Simulation summary

compound, symmetry, case, functional, result, measured
ScInCS, P3m1, -, PBE+D3(BJ), c33 90.22 GPa; c44 11.14 GPa; polycrystalline Poisson's ratio ν (Hill average) 0.347; longitudinal wave velocity of the polycrystalline aggregate 4.671 km/s; transverse acoustic velocity vT in polycrystalline form 2.259 km/s; Debye temperature (elastic) 276.4 K, -
K2PdC2, P-3m1, -, r2SCAN+D3(BJ)-ATM, c33 268.7 GPa; c44 6.22 GPa; polycrystalline Poisson's ratio ν (Hill average) 0.315, -
YGaN2, P3m1, -, DFT-PBE, c33 169.6 GPa; c44 32.75 GPa; polycrystalline Poisson's ratio ν (Hill average) 0.355; longitudinal wave velocity of the polycrystalline aggregate 5.784 km/s; transverse acoustic velocity vT in polycrystalline form 2.744 km/s; Debye temperature (elastic) 370.6 K, -
Ba2TiNbO6, P4/mmm, -, DFT-PBEsol, c33 330.5 GPa; c44 105.9 GPa, -
InGaSeTe, P-6m2, -, PBE+D3(BJ), c33 36.70 GPa; c44 9.00 GPa; polycrystalline Poisson's ratio ν (Hill average) 0.258, -
ordered Sn0.25Si0.75, P3m1, on the lattice of GeSi3, DFT-PBE, c33 223.3 GPa; c44 32.98 GPa; polycrystalline Poisson's ratio ν (Hill average) 0.344; longitudinal wave velocity of the polycrystalline aggregate 6.440 km/s; transverse acoustic velocity vT in polycrystalline form 3.142 km/s; Debye temperature (elastic) 380.1 K, -
LiScF4, R-3m, -, DFT-PBE, c33 81.12 GPa; c44 40.09 GPa, -
hexagonal WO3, P6/mmm, -, DFT-PBEsol, c33 596.5 GPa; c44 60.47 GPa, -
PbSiC2, P6_3mc, -, DFT-PBE, c33 322.4 GPa; c44 76.98 GPa, -
SrPbHf2O6, P4/mmm, -, DFT-PBEsol, c33 365.9 GPa; c44 77.32 GPa; polycrystalline Poisson's ratio ν (Hill average) 0.267; longitudinal wave velocity of the polycrystalline aggregate 5.867 km/s; transverse acoustic velocity vT in polycrystalline form 3.308 km/s; Debye temperature (elastic) 456.9 K, -
Cd2SeTe, P-4m2, -, DFT-PBE, c33 50.38 GPa; c44 19.03 GPa; polycrystalline Poisson's ratio ν (Hill average) 0.343; longitudinal wave velocity of the polycrystalline aggregate 3.272 km/s; transverse acoustic velocity vT in polycrystalline form 1.601 km/s; Debye temperature (elastic) 166.8 K, -
SnGe, P63mc, -, DFT-PBEsol, "c33 116.9 GPa; c44 25.82 GPa; polycrystalline Poisson's ratio ν (Hill average) 0.250; theoretical Vickers hardness (Hv, empirical model) 4.818 GPa; longitudinal wave velocity of the polycrystalline aggregate 4.144 km/s; transverse acoustic velocity vT in polycrystalline form 2.394 km/s", -
rutile (TiO2), -, -, DFT (LDA), c33 522.3 GPa; c44 123.9 GPa; polycrystalline Poisson's ratio ν (Hill average) 0.302, "C33 = 480 GPa, C44 = 123.8 GPa (rutile, single crystal), Poisson's ratio = 0.28 (296 K, purity 99.6%, sample density 4.01 g/cm3)"
Ga3As2P, I-4m2, -, DFT (r2SCAN), "c33 125.0 GPa; c44 63.97 GPa; polycrystalline Poisson's ratio ν (Hill average) 0.230; theoretical Vickers hardness (Hv, empirical model) 7.684 GPa; longitudinal wave velocity of the polycrystalline aggregate 5.424 km/s; transverse acoustic velocity vT in polycrystalline form 3.212 km/s", -
LiAlS2, R3m, -, PBE+D3(BJ), c33 71.00 GPa; c44 13.75 GPa, -
wurtzite ZnSe, P6_3mc, -, DFT-PBEsol, c33 123.3 GPa; c44 23.32 GPa, -